Computed values

Cu2MgSiS4 in I-42m, No. 121, keeping the Cu2CdSiS4 lattice | RS-DDH | computed bandgap: 2.8 eV [measured: unstrained Cu2MgSiS4 (Pmn21): band gap = 3.2 eV (powder, UV/Vis/NIR diffuse reflectance)]
RuAl2 in Fddd, No. 70, +1% equibiaxial strain in (100), other strain components zero | rMGGAC | computed bandgap: 0.4 eV [measured: unstrained RuAl2 (Fddd): band gap = 0.3 eV (polycrystal, 95% dense, Arrhenius fit of resistivity above 500 K)]
HfTi2Ag3 in P4/mmm, on the lattice of HfTi2Zn3 | hybrid DFT (HSE06) | computed bandgap: 0.0 eV
cadmium germanium phosphide in P-4m2, No. 115, keeping the ZnGeP2 lattice | HISS+SOC | computed bandgap: 1.0 eV [measured: unstrained CdGeP2 (I-42d): band gap = 1.72 eV]